Ge₂PbSi₅ [Pmm2, orthorhombic], at p = 6 GPa / PET-OMat-S (machine-learned potential) / cell volume per atom 21.7 Å^3/atom
AgIn₃Ir₂Y₃ [P6̄2m, hexagonal], at p = 2 GPa / optB88-vdW / cell volume per atom 21.5 Å^3/atom
kesterite copper zinc tin selenide [I4̄, tetragonal] / PET-OMat-S (machine-learned potential) / cell volume per atom 23.9 Å^3/atom; vs experiment: Cu2ZnSnSe4 (I-42m): volume = 22.93 Å³/atom (diffraction)
Cd₃Se₃Sn₂Te₂ [R3m, rhombohedral] / GGA-PBEsol / cell volume per atom 33.7 Å^3/atom
Cd₃SeTe₅Zn₃ [P2/m, monoclinic], at p = 3 GPa / r²SCAN / cell volume per atom 24.0 Å^3/atom
CuPt [Pmmn, orthorhombic] / PET-OMat-S (machine-learned potential) / cell volume per atom 14.0 Å^3/atom
Cu₈Ge [I4/mmm, tetragonal], at p = 20 GPa / r²SCAN / cell volume per atom 10.7 Å^3/atom
AsNiPt₅ [P4/mmm, tetragonal] / GGA-PBEsol / cell volume per atom 15.2 Å^3/atom
BaCu₂Ga [R3̄m, rhombohedral] / PET-OMAD-S (machine-learned potential) / cell volume per atom 21.9 Å^3/atom
CuSb₂Sn [I4̄2d, tetragonal], at p = 3 GPa / GGA-PBEsol / cell volume per atom 27.6 Å^3/atom
Au₂S₄SnZn [P4̄2c, tetragonal] / r²SCAN / cell volume per atom 22.6 Å^3/atom
F₆In₂Ti [P3̄m1, trigonal], under uniaxial strain of +1.6% in the [11̄00] direction / PET-MAD-S 1.6 (machine-learned potential) / cell volume per atom 16.0 Å^3/atom
CdHgZn3Se5 [Imm2], +2% biaxial strain in the (001) plane / r²SCAN / cell volume per atom 25.5 Å^3/atom
CdSn₅Te₆ [C2/m, monoclinic] / BLYP / cell volume per atom 35.4 Å^3/atom
Tl2WBr6 [Fm-3m], -1% biaxial strain in the (111) plane / HSE (remark: doubtful: the cell isn't fully relaxed) / cell volume per atom 31.3 Å^3/atom
LuTl₃ [Pm3̄m, cubic] / GGA-PBEsol / cell volume per atom 25.1 Å^3/atom; vs experiment: volume = 25.18 Å³/atom (diffraction)
SnSb3 [R-3m], -2% uniaxial strain along [11-20] / GGA-PBEsol / cell volume per atom 28.6 Å^3/atom
Al₄GaLa₂Si [Amm2, orthorhombic] / optB86b-vdW / cell volume per atom 21.3 Å^3/atom
AuOs₂Y₃ [P4/mmm, tetragonal] / GGA-PBEsol / cell volume per atom 20.1 Å^3/atom
silver aluminium diselenide [I4/mcm, tetragonal] / PET-MAD-S 1.6 (machine-learned potential) / cell volume per atom 21.8 Å^3/atom; vs experiment: AgAlSe2 (I-42d): volume = 23.83 Å³/atom (diffraction)
ordered Sr₀.₅Ca₀.₅Ge₂O₅ [P1, triclinic] / rigid-ion Morse (force field) (remark: doubtful) / cell volume per atom 12.1 Å^3/atom
MgCdHg4S6 [Cm], +1.6% uniaxial strain along [100] / GGA-PBEsol / cell volume per atom 25.0 Å^3/atom
PtCo3Ni [R3m] / GGA-PBEsol / cell volume per atom 11.7 Å^3/atom
C₃Mo₂Ta₄ [P3m1, trigonal] / r2SCAN+rVV10 / cell volume per atom 13.3 Å^3/atom